formula; symmetry; case; lab value; functional; remark; result
Ni3CoSn3; Cm; -; -; MACE-MPA-0 (machine-learned potential); -; ΔE_f -0.03 eV/atom
Ta2Co2AlAs; Ama2, no. 40; -; -; DFT (PBEsol); -; "harmonic average of the effective mass of holes over crystal directions 0.504 m_e; relative energy vs. I-42d ordering 7.474 meV per atom"
YSiGe; P6_3/mmc, no. 194; -; -; RPA@r2SCAN; -; ΔE_f -0.47 eV/atom
C4H10Se; P2_1, no. 4; external pressure of 1 GPa; -; r2SCAN+D3(BJ); -; CBM effective mass 1.07 m_e
Ni3B2; Immm, no. 71; -; -; MS-PBEl; doubtful: it includes the strain energy of another functional's geometry; ΔE_f -0.21 eV/atom
La4PdAuSn8; Cm, no. 8; -; -; MACE-MPA-0 (machine-learned potential); without LO-TO splitting; highest-frequency Γ mode without LO–TO splitting 193 cm⁻¹
C2N2S; Cmce, no. 64; -; -; rVV10; -; CBM effective mass 1.50 m_e
cotunnite (PbCl2); -; -; band gap = 4.86 eV (probably a direct gap, at an unstated temperature, from optical spectra, on microcrystals embedded in NaCl); DSH; -; theoretical minimum direct band gap 5.802 eV
Zn2OSe; P4/nmm, no. 129; -; -; SevenNet-l3i5 (machine-learned potential); without LO-TO splitting; highest-frequency Γ mode without LO–TO splitting 426 cm⁻¹
L12 Ni3Al; -; uniaxial strain ε = -0.8% along [111]; unstrained Ni3Al (Pm-3m): saturation moment per atom = 0.0563 μB (magnetization measurement); DFT (PBEsol); -; magnetic moment 0.17 μB per atom
Rb2KYF6; Fm-3m; -; -; DFT (PBEsol); doubtful; harmonic average of the effective mass of holes over crystal directions 5.842 m_e
SrCuSeF; P4/nmm; -1.5% biaxial strain in the (001) plane; -; hybrid DFT (HSE06); -; "lowest photon energy hν with α ≥ 10 μm⁻¹ 3.559 eV; reflectivity at 589 nm 17.17 %; n(589 nm) 2.415; imaginary part of the refractive index at 589 nm 0.000; n(193 nm) 2.074; imaginary part of the refractive index at 193 nm 1.239"